{"formula": "LuYAl2O6", "sg": "P4/mmm", "case": "at 16 GPa", "xc": "DFT-LDA", "calculated lowest direct band-gap energy E_dir [eV]": 3.563}
{"formula": "double perovskite LiSr2ReO6", "sg": "Fm-3m", "case": "+1% uniaxial strain along [111]", "xc": "PET-MAD-S 1.6 (machine-learned potential)", "volume per atom [Å3/atom]": 12.1}
{"formula": "rutile NiF2", "xc": "MACE-MPA-0 (machine-learned potential)", "volume per atom [Å3/atom]": 11.3, "measured": "volume = 11.11 Å³/atom (diffraction)"}
{"formula": "zinc-blende CdTe", "sg": "F-43m", "xc": "GW (G0W0@PBEsol)", "calculated band gap [eV]": 1.29, "measured": "band gap = 1.44 eV (298 K)"}
{"formula": "pyrochlore Cd2Re2O7", "xc": "WC", "net magnetic moment μ [μB/atom]": 0.00}
{"formula": "La5YO9", "sg": "Cm", "case": "-3.6% biaxial strain in the (010) plane", "xc": "MACE-MPA-0 (machine-learned potential)", "volume per atom [Å3/atom]": 15.6}
{"formula": "K4HgP2", "sg": "R-3m", "xc": "GGA-PBEsol", "electron effective mass m* [m₀]": 0.29}
{"formula": "BaTi2ZrO6", "sg": "R32", "case": "at 6 GPa", "xc": "BLYP", "net magnetic moment μ [μB/atom]": 0.16}